At the revTPSS level, In$_{2}$Au (space group Fm-3m, #225) shows an a of 6.522 Å. In experiments on In2Au (Fm-3m), a = 6.5 Å (C1 (fluorite or antifluorite type)).

According to revPBE, trinickel boride (Ni$_{3}$B) (space group Pnma, #62) has a formation energy per atom of -0.25 eV atom⁻¹. Experimentally, it has a formation enthalpy of -88.9 kJ/mol (orthorhombic, 298 K).

According to r2SCAN+D3, L12 ZrRh3 (space group Pm-3m) has an effective isotropic shear modulus μ of 126 GPa, an orientation-averaged Young's modulus of 322 GPa, a ν$_{iso}$ of 0.275, a single-crystal elastic constant C11 of 358 GPa, a single-crystal elastic constant C12 of 179 GPa and a single-crystal elastic constant C13 of 179 GPa.

According to r2SCAN+D4, 1T-titanium diselenide has a V/N of 22.3 Å³ per atom. As measured, TiSe2 (P-3m1) has a volume of 21.80 Å³/atom (diffraction).

At the r2SCAN+D3 level, Fe$_{2}$BP$_{3}$O$_{12}$ (space group P6$_{3}$/m, #176) (remark: D3 may have made this false) shows a V/N of 11.4 Å³ per atom. Measurements on it find a volume of 11.49 Å³/atom (293 K, diffraction).

According to GLLB-SC, zinc-blende AlP (space group F-43m) (on the r2SCAN structure) has a computed VBM–CBM gap of 2.79 eV. When it is measured, the band gap is 2.5 eV (0 K).

At the OFR2 level, zinc telluride (ZnTe) shows a computed direct gap E$_{g}$^dir of 1.55 eV. Measurements on it find a band gap of 2.26 eV (298 K).

At the r2SCANh level, chalcopyrite silver indium sulfide (space group I-42d, #122) shows a formation energy per atom of -0.61 eV atom⁻¹.

According to PBE0, δ-erbium(III) sulfide has a V/N of 23.1 Å³ per atom. Measurements on it find a volume of 22.95 Å³/atom (diffraction).

According to B3LYP, Ca$_{5}$B$_{3}$O$_{9}$F (space group Cm, #8) (at the r2SCAN geometry) has a computed VBM–CBM gap of 6.39 eV.

At the HSEsol level, cobalt triantimonide skutterudite shows a single-crystal elastic constant C33 of 226 GPa, a single-crystal elastic constant C44 of 63.5 GPa and a single-crystal elastic constant C66 of 63.5 GPa.

According to BEEF-vdW, tetragonal rutile tin dioxide has an a of 4.838 Å and a c of 3.246 Å. Experiment gives SnO2 (P42/mnm) a = 4.737, c = 3.186 Å (powder, Guinier X-ray diffraction).

At the r2SCANh level, orthorhombic strontium plumbate shows a computed VBM–CBM gap of 1.47 eV. As measured, it has a band gap of 1.76 eV (optical).

According to HSE06+D3, cobalt phosphorus trisulfide (CoPS$_{3}$) (space group C2/m, #12) (remark: D3 may have made this false) has a spin contribution to the Co magnetic moment of 2.58 μB. In the lab, it shows an ordered moment of 3.5 μB (monoclinic layered, single crystal, for Co, 10 K, single-crystal neutron diffraction).

At the PBEsol level, wurtzite cadmium selenide (space group P6$_{3}$mc, #186) shows an ε$_{s}$ of 11.1. As measured, it has a static permittivity of 10.2 (300 K).

According to HSE06, L12 Pd3Sn (space group Pm-3m) has a formation energy per atom of -0.63 eV atom⁻¹.

According to HSEsol, InNaSe$_{2}$ (space group R-3m, #166) has an a of 3.953 Å and a c of 20.778 Å. In experiments on it, a = 3.972, c = 20.89 Å (CsCl2I type).

At the PBE+D3 level, spinel zinc cobaltite (remark: without LO-TO splitting) shows a highest phonon wavenumber at q = 0 (without LO–TO splitting) of 689 cm⁻¹. When ZnCo2O4 (Fd-3m) is measured, the highest zone-centre phonon is 717.8 cm⁻¹ (film, resonance Raman).

At the r2SCAN level, strontium aluminum niobate (Sr$_{2}$AlNbO$_{6}$) (space group Fm-3m, #225) shows an ε$_{s}$ of 25.7. In experiments on it, the static permittivity is 18.7 (polycrystal, 90 K, capacitance bridge).

According to r2SCAN0, foordite (tin niobate) has a formation energy per atom of -2.60 eV atom⁻¹.

At the PBE+D3 level, Cr$_{5}$B$_{3}$ (space group I4/mcm, #140) shows a formation energy per atom of -0.46 eV atom⁻¹. When it is measured, the formation enthalpy is -248.9 kJ/mol (tetragonal, 298 K).

At the OFR2 level, Ti$_{2}$GeC MAX phase (space group P6$_{3}$/mmc, #194) shows an effective isotropic shear modulus μ of 113 GPa, an orientation-averaged Young's modulus of 277 GPa, a ν$_{iso}$ of 0.225, a single-crystal elastic constant C11 of 303 GPa, a single-crystal elastic constant C12 of 84.7 GPa and a single-crystal elastic constant C13 of 106 GPa.

At the LDA level, rock-salt calcium sulfide (space group Fm-3m, #225) shows a V/N of 21.5 Å³ per atom. Measurements on CaS (Fm-3m) find a volume of 23.03 Å³/atom (diffraction).

According to RPBE, monoclinic thallium gallium diselenide (remark: it relaxed far from the starting structure) has a V/N of 33.3 Å³ per atom. Measurements on it find a volume of 28.00 Å³/atom (diffraction).